Calculated properties

At the MACE-MPA-0 (machine-learned potential) level, CdZn3Sn2O8 in Imm2 shows a bulk modulus of 135 GPa.

According to optB88-vdW, VReS3Se in P3m1 (in the MoReS3Se lattice) has a calculated band gap of 0.00 eV.

According to DFT (PBEsol), dimagnesium silicide in Fm-3m has a shear modulus (Hill average) of 46.31 GPa, a Young's modulus (Hill average) of 109.1 GPa, an elastic constant C11 of 119.2 GPa, an elastic constant C12 of 25.28 GPa, an elastic constant C44 of 45.88 GPa and a Poisson's ratio (Hill average) of 0.178. As measured, it has a shear modulus of 47.6 GPa (single crystal, isotropic average of measured single-crystal elastic constants), a Young's modulus of 120 GPa (antifluorite), a C11 of 121 GPa (300 K), a C12 of 22 GPa, a C44 of 46.4 GPa (single crystal, 298 K, adiabatic) and a Poisson's ratio of 0.18.

According to r²SCAN+rVV10, Ge4SSeTe2 in Pm has a mean electron mass of 0.34 electron masses.

According to DFT (PBEsol), Ag2CuSn in Pm has a mean distance from the Cu site to its 12 nearest neighbours of 2.855 Å.

According to Stillinger-Weber (force field), CdZnTe2 in P3m1 has a shear modulus (Hill average) of 20.41 GPa, a Young's modulus (Hill average) of 53.70 GPa, an elastic constant C11 of 83.23 GPa, an elastic constant C12 of 37.04 GPa, an elastic constant C13 of 30.79 GPa and an elastic constant C33 of 73.89 GPa.

At the PBEsol+D3(BJ) level, Be3CdS2Te2 in R3m shows a calculated smallest direct gap of 1.400 eV.

At the LDA (VWN) level, EuCo2Si2 in I4/mmm (under biaxial strain of -3% in the (001) plane) shows a net moment of 1.36 μB per atom.

According to GFN1-xTB (tight binding), 4H-carborundum (under biaxial strain of +2% in the (0001) plane) has a volume of 11.7 Å³ per atom. In experiments on unstrained SiC (R3m), the volume is 10.35 Å³/atom (diffraction).

At the DFT (PBE) level, Sr2CP2Cl2 in C2/m shows an energy of formation of -1.19 eV per atom.

According to LDA+SOC, GeSi2C3 in P63mc ((11-20) biaxial strain, ε_∥ = -2.4%, ε_⊥ = 0) has a calculated band gap of 1.64 eV.

At the DFT (r2SCAN) level, Zr4HfSe10 in Immm shows a density of 6.231 g/cm³, a mean distance to the nearest neighbour of 2.835 Å, a lattice constant a of 4.657 Å, a lattice constant b of 6.570 Å, a lattice constant c of 23.22 Å and a mean distance from the Se site to its 4 nearest neighbours of 2.847 Å.

At the DFT (r2SCAN) level, Cd4P6ICl in C2 shows an energy of formation of -0.42 eV per atom.

At the GLLB-SC level, PbGe3Se4 in Pm (under biaxial strain of -1.5% in the (001) plane) shows a hole mass (harmonic mean over directions) of 0.441 m_e.

According to DFT (PBEsol), PdSeS in Pca21 (remark: doubtful) has a density of states within about 0.4 eV of the Fermi level of 0.203 states/eV per atom.

At the GFN1-xTB (tight binding) level, W3TaS4Se4 in P3m1 shows a volume of 17.7 Å³ per atom.

At the r²SCAN+D3(BJ) level, zinc-blende GaSb in F-43m shows a Poisson's ratio (Hill average) of 0.252, a Vickers hardness (empirical estimate) of 4.881 GPa, a longitudinal speed of sound in a polycrystal of 4.176 km/s, a transverse speed of sound in a polycrystal of 2.403 km/s and an elastic Debye temperature of 260.4 K. In experiments on GaSb (F-43m), the Poisson's ratio is 0.248 (isotropic average of measured elastic constants), the Knoop hardness is 450 kgf/mm² (25 g load, orientation-dependent), the longitudinal speed of sound is 4.26 km/s (298 K), the transverse speed of sound is 2.52 km/s and the Debye temperature is 269 K.

At the DFT (LDA) level, LiSrZrNbO6 in F-43m shows an energy of formation of -3.16 eV per atom.

At the rev-vdW-DF2 level, WReS4 in P21/m shows an energy of formation of -0.69 eV per atom.

According to DFT (PBE), face-centered cubic metallic silver ([110] axis strained uniaxially by +1.2%) has a density of 10.01 g/cm³, a mean distance to the nearest neighbour of 2.929 Å, a shortest distance from Ag to its first shell of neighbours of 2.929 Å, a longest distance from Ag to its first shell of neighbours of 2.968 Å and a mean transverse strain of -0.425 %. Measurements on unstrained Ag (cubic, Fm-3m) find a density of 10.49 g/cm³.

According to DFT (LDA), ZrSn3O6 in P4/mmm has a volume of 13.5 Å³ per atom.

According to rVV10, WMoO6 in P21/m has a mean electron mass of 0.60 electron masses.

According to DFT (PBEsol), SnSi9 in I-4m2 has an elastic constant C33 of 141.6 GPa and an elastic constant C44 of 65.20 GPa.

According to DFT (PBEsol), Sn4GeSeTe4 in R3m has a volume of 29.2 Å³ per atom.

According to PET-OMat-S (machine-learned potential), a two-dimensional crystal of Sn3S4Se2 (+0.5% in-plane biaxial strain) has an energy relative to the unstrained cell of 0.495 meV/atom and a mean in-plane stress, positive in tension of 0.386 N/m.

At the DFT (PBEsol) level, BaPbZr2O6 in Amm2 shows a density of 7.111 g/cm³, a mean distance to the nearest neighbour of 2.174 Å, a lattice constant a of 4.158 Å, a lattice constant b of 8.357 Å, a lattice constant c of 8.372 Å and a mean distance from the Ba site to its 8 nearest neighbours of 2.875 Å.

At the DFT (PBE) level, YIn2Al2N5 in Cm shows a lattice constant a of 11.40 Å, a lattice constant b of 3.398 Å, a lattice constant c of 8.419 Å, a density of 5.242 g/cm³, a mean distance to the nearest neighbour of 1.998 Å and a β of the conventional cell of 120.8 °.

According to MACE-MPA-0 (machine-learned potential), VWN2 in P-3m1 has a shear modulus (Hill average) of 162.0 GPa, a Young's modulus (Hill average) of 425.5 GPa, an elastic constant C11 of 577.3 GPa, an elastic constant C12 of 310.2 GPa, an elastic constant C13 of 232.3 GPa and an elastic constant C33 of 719.3 GPa.

According to DFT (r2SCAN), Ti3AlN4 in P3m1 has a density of states within about 0.2 eV of the Fermi level of 0.563 states/eV per atom.

According to DFT (r2SCAN), delafossite AgTaN2 (under biaxial strain of -1% in the (0001) plane) has a lattice constant a of 3.111 Å, a lattice constant c of 18.99 Å, a density of 9.917 g/cm³, a mean distance to the nearest neighbour of 2.091 Å, a shortest distance from Ag to its first shell of neighbours of 2.099 Å and a longest distance from Ag to its first shell of neighbours of 2.099 Å. Experiment gives unstrained AgTaN2 (R-3m) a = 3.141, c = 18.81 Å (powder).

At the DFT (PBEsol) level, Lu2ScInN4 in I-4m2 shows an elastic Debye temperature of 527.5 K.

According to MACE-MPA-0 (machine-learned potential), ScGdO3 in P3m1 has an energy of formation of -3.55 eV per atom.